Simulation summary

LaYCo2CSi2 (Cm) was studied in hybrid DFT (HSE06), where its calculated band gap equals 0.00 eV. wurtzite InN was studied in hybrid DFT (HSE06), where its calculated band gap equals 0.73 eV. Experimentally, it has a band gap of 0.7 eV (300 K, direct). orthorhombic Hg2MgTe3 (Cmc21) was studied in hybrid DFT (HSE06), where its calculated band gap equals 1.07 eV. Within DFT (LDA), WZnO2 (R-3m) is found to have a calculated band gap of 0.00 eV. Within SG4, monoclinic SnO2 (P21/c) is found to have a calculated band gap of 0.53 eV. In experiments on SnO2 (phase not stated), the band gap is 3.5 eV (approximate value, undoped n-type). Within hybrid DFT (HSE06), hexagonal AuCaSb (P63mc) is found to have a calculated band gap of 0.00 eV. Within DFT (r2SCAN), tetragonal CuCoTi (I4mm) (at a pressure of 2.5 GPa) is found to have a calculated band gap of 0.00 eV. orthorhombic Hg8SeTe7 (Pmm2) ((001) biaxial strain, ε = -2.4%) was studied in DFT (r2SCAN), where its calculated band gap equals 0.00 eV. tetragonal Zn2Cd3S5 (I-4m2) was studied in DFT (LDA), where its calculated band gap equals 1.21 eV. orthorhombic MoCrAs2 (Pmc21) was studied in LAK, where its calculated band gap equals 0.00 eV. CuAl2AsSe2 (I-4m2) was studied in hybrid DFT (HSE06), where its calculated band gap equals 1.85 eV. tetragonal CuBaTeF (P4/nmm) (lattice fixed to that of BaCuSeF) was studied in DFT (LDA), where its calculated band gap equals 0.78 eV. When unstrained CuBaTeF (P4/nmm) is measured, the band gap is 2.3 eV.